Simulation summary

With r2SCAN+rVV10, we obtain for Ba8Au4AsP3 (Pm-3m) a density of 7.06 g/cm^3, an energy relative to the most stable decomposition products of 27 meV/atom and a cohesion energy of 3.99 eV/atom.
With HSE06, we obtain for orthorhombic chromium vanadate (Cmcm) (temperature: 300) a four-phonon scattering fraction for heat-carrying phonons at 300 K (BTE, HSE06) of 3.3 % and a phonon MFP at 50% of cumulative κL at 300 K from the HSE06 Boltzmann transport equation of 76.3 nm.
With HSE06+D3, we obtain for CdI2-type SiS2 (P-3m1) a HSE06 maximum zone-center phonon frequency without the non-analytical term correction of 600 cm-1, a fraction of the total IR intensity in the strongest line (HSE06) of 94 %, a HSE06 IIR of the most intense line of 1791 km/mol per formula unit, a total IR intensity per unit volume (HSE06) of 36.97 km/mol per Å³ and a position of the strongest IR peak (HSE06) of 381 cm-1. As measured, SiS2 (bulk chain structure of edge-sharing tetrahedra, Ibam) has a highest zone-centre phonon of 630 cm⁻¹ (Raman).
With r2SCAN, we obtain for ZrTiO4 (C2) a modulus of rigidity (G) of 44 GPa and an elastic modulus (E) of 122 GPa. When ZrTiO4 (alloy, Pbcn) is measured, the Young's modulus is 161 GPa (impulse excitation on ceramics of several porosities).
Calculations on Lu2ZnS4 (Fd-3m) with DD-RSH-CAM with spin-orbit coupling yield a theoretical bandgap of 2.1 eV. When Lu2ZnS4 (olivine type, Pnma) is measured, the band gap is 3.7 eV.
Calculations on antiperovskite Mg3BiN (gap: own, wavelength: 365, period: 100, width: 30, height: 150) with r2SCAN, with independent particles yield a n (film, λ = 365 nm) of 4.08 and a thin-film extinction coefficient (k) at λ = 365 nm of 2.36.
With r2SCAN+U, we obtain for the (101) surface of YNi2ScO7 (Imma) (no spin) (remark: may be polar) a surface energy of 1.6 J/m².
Calculations on AgCuZnSiTe4 (I-4) with HSE06 yield a theoretical minimum vertical gap between the valence and conduction bands of 1.66 eV.
With PBEsol, we obtain for HfTiAlN (P63mc) a density of 7.82 g/cm^3, an energy relative to the most stable decomposition products of 31 meV/atom and a total DOS at the Fermi energy of 0.42 per eV per atom.
Calculations on a (201) slab of BaInSbF (P4/nmm) with r2SCAN+rVV10 yield a surface energy of 0.3 J/m².
With r2SCAN+rVV10, we obtain for Ba4PdAs2 (Cc) a density of 5.60 g/cm^3, an energy relative to the most stable decomposition products of 11 meV/atom and a cohesion energy of 3.90 eV/atom.
With G₀W₀@r2SCAN, we obtain for SmPN2 (Pmmn) (remark: 4f levels left out) a minimum direct band gap Eg (G0W0 on r2SCAN) of 3.29 eV and a lowest direct bandgap relative to the fundamental bandgap (one-shot GW from r2SCAN) of 1.04 eV.
Calculations on TlIn(PO4)(OH) (Pna21) with HSE06 yield an atomic volume of 14 Å3/atom.
Calculations on MgAu4Zn3 (R3) with r2SCAN yield an atomic volume of 16 Å3/atom.
Calculations on cadmium metagermanate perovskite (Pnma) (temperature: 300, bands: hse06, carriers: electrons, doping: 19) with strained cells' levels (r2SCAN, without spin-orbit coupling) yield a deformation potential Ξ of the conduction band of 10.5 eV.
With r2SCAN, we obtain for Al7O3(PO4)5 (P1) a high-frequency relative permittivity of 2.26, a wavenumber of the lowest optical phonon at the Γ point of 31 cm-1 and a highest Γ-point phonon frequency including LO–TO splitting of 1281 cm-1.